DFT results

## Sn7Ge2Si7 (space group P2), neutral Sn vacancy (site 1 of 5), 32-atom cell
DFT-r2SCAN results
remark: doubtful: a label or description may not fit the structure that was computed
average displacement of first-nearest-neighbor atoms away from the defect site: -0.638 Å

## Mo3Cr2N5 (space group P-6m2)
r²SCAN+rVV10 results
electronic density of states near the Fermi level (within about 0.4 eV): 0.660 states/eV per atom

## BaSrCa2Sb2O (space group I4mm), (100) surface, 9.6 Å film
DFT-r2SCAN results
E_vac − E_VBM: 2.6 eV

## Ba₄Fe₃PbO₁₂ (space group Im3̄m, no. 229), lanthanum on the barium site, 1 in 8
DFT-r2SCAN results
electronic density of states near the Fermi level (within about 0.4 eV): 0.111 states/eV per atom
M_tot per cell: 24.97 μB
maximum spin magnetic moment on a single atom: 3.458 μB

## Ba₂OFAt (space group C2/m, no. 12), sodium on the barium site (5-fold site), 1 in 12
DFT-PBEsol results
calculated maximum gap around the Fermi energy: 2.929 eV
calculated highest occupied to lowest unoccupied eigenvalue gap: 0.000 eV

## Mg5Sn2 (space group Ibam), (110) surface, 13.1 Å film
DFT-r2SCAN results
remark: doubtful
E_vac − EF: 3.5 eV

## Y2Sc2CSb2 (space group I4/mmm), (100) surface, 11.1 Å film
HSEsol results
remark: doubtful: it includes the strain energy of another functional's geometry
γ_surf: 1.2 J/m^2

## NaAcTe₂, (112̄0) thin film, about 9 Å thick ({110} on the underlying cubic axes), with Sb for the outermost Ac
DFT-r2SCAN results
calculated electronic band gap: 1.3 eV

## HfO₂(010) surface (space group Pmn2₁, no. 31), 10.2 Å film
DFT (LDA) results
electron affinity: 4.3 eV
measured: HfO2 (phase not stated): electron affinity = 2.7 eV

## Mn(0001) surface (space group P6₃/mmc, no. 194), 9.9 Å film
DFT-HSE06 results
E_vac − EF: 5.3 eV
measured: Mn (bcc): work function = 4.1 eV

## Rb₂MnSe₂ (space group Ibam, no. 72)
DFT-r2SCAN results
remark: not the ground state
lattice constant a: 7.295 Å
cell parameter along the b axis: 13.82 Å
c-axis length: 6.660 Å
measured: a = 7.352, b = 13.711, c = 6.574 Å (diffraction, on the paper's own axes)

## ordered Zn₀.₅Cd₀.₅As₄ (space group P1̄, no. 2)
BEEF-vdW results
cell volume per atom: 25 Å3/atom

## Ti3Nb3Ge4 (space group Amm2)
PET-OMat-S (machine-learned potential) results
enthalpy of formation: -0.6 eV atom⁻¹

## ordered SnS₀.₅Se₁.₅ (space group Pmn2₁, no. 31), neutral selenium antisite on the sulfur site, 24-atom cell, from the pure elements
HSE06+D3(BJ) results
remark: doubtful: it includes the strain energy of another functional's geometry
formation energy E_f: 0.1 eV

## Ni₃Se₄O₁₀Cl₂ (space group C2/m, no. 12), neutral selenium antisite on the chlorine site, 38-atom cell, from the pure elements
DFT-r2SCAN results
remark: not the ground state
formation energy E_f: 2.5 eV

## CsCl-type VRu(110) surface, 8.4 Å film
rVV10 results
calculated electronic band gap: 0.0 eV
measured: bulk VRu (CsCl type, Pm-3m): band gap = 0 eV (a metal, no gap)

## Mg₄HfSnO₈ (space group F4̄3m, no. 216), antimony on the tin site, 1 in 4
r²SCAN+D3(BJ) results
M_tot per cell: 1 μB
maximum spin magnetic moment on a single atom: 0.143 μB

## ScGa₂F₉ (space group P3̄m1, no. 164)
DFT (LDA) results
remark: doubtful
direction-averaged hole mass mh (harmonic mean): 2.823 m₀

## CrWCN (space group P3m1, no. 156), sulfur on the nitrogen site, 1 in 9
DFT-PBEsol results
energy of substitution: 1.8 eV

## Hf₄InN₃ (space group P6₃/mmc, no. 194), phosphorus on the nitrogen site (site 2 of 2), 1 in 18
DFT-HSE06 results
electronic density of states near the Fermi level (within about 0.4 eV): 0.196 states/eV per atom

## Cu₂CrSe₄ (space group I4̄2m, no. 121)
r²SCAN+rVV10 results
cell volume per atom: 22 Å3/atom

## SnHgS₂(110) surface (space group P1̄, no. 2), 9.2 Å film
HSEsol results
calculated electronic band gap: 0.0 eV

## Ge₂Si₅ (space group I4̄m2, no. 119), tin on the germanium site (site 2 of 2), 12.5% Sn
DFT-r2SCAN results
calculated maximum gap around the Fermi energy: 0.521 eV
calculated highest occupied to lowest unoccupied eigenvalue gap: 0.521 eV

## WMo₂O₆(001) surface (space group P4₂/mnm, no. 136), 4.0 Å film
DFT-HSE06 results
calculated electronic band gap: 0.0 eV